Calculated properties

## LiAgGa2Sn2Se8 (space group Imm2)
DFT-PBEsol results
volume: 24 Å³ per atom

## InCdSbTe (space group R3m)
DFT-HSE06 results
volume: 35 Å³ per atom

## Zr4Ti2BSb2 (space group Amm2), +2% biaxial strain in the (100) plane
DFT-PBEsol results
volume: 19 Å³ per atom

## AlPd2Ge (space group P2_1/c)
DFT-HSE06 results
volume: 16 Å³ per atom

## C18H10F3NO6S4 (space group P-1), at 3 GPa
r2SCAN+D3(BJ) results
volume: 10 Å³ per atom
experiment: C18H10F3NO6S4 (P-1) at ambient pressure: volume = 11.74 Å³/atom (300 K, diffraction)

## sodium bismuth sulfide (space group R3m)
DFT-PBEsol results
volume: 24 Å³ per atom

## C10H12O8 (space group P-1), at 1 GPa
r2SCAN+D3(BJ) results
volume: 9 Å³ per atom
experiment: C10H12O8 (P-1) at ambient pressure: volume = 9.93 Å³/atom (295 K, diffraction)

## HfFeSi (space group P4/nmm)
DFT-HSE06 results
volume: 15 Å³ per atom

## GaIr3La2Si4 (space group P-4m2), at 1.5 GPa
PET-MAD-S 1.6 (machine-learned potential) results
volume: 18 Å³ per atom

## manganese metal (space group P6_3/mmc), at 10 GPa, started as P63/mmc
WC results
volume: 10 Å³ per atom
experiment: Mn (I-43m) at ambient pressure: volume = 12.21 Å³/atom (298 K, diffraction)

## CrRhPtPd (space group P4mm), -3% biaxial strain in the (100) plane
DFT-PBEsol results
volume: 13 Å³ per atom

## AgAlPbTe4 (space group I-4)
DFT-PBEsol results
volume: 33 Å³ per atom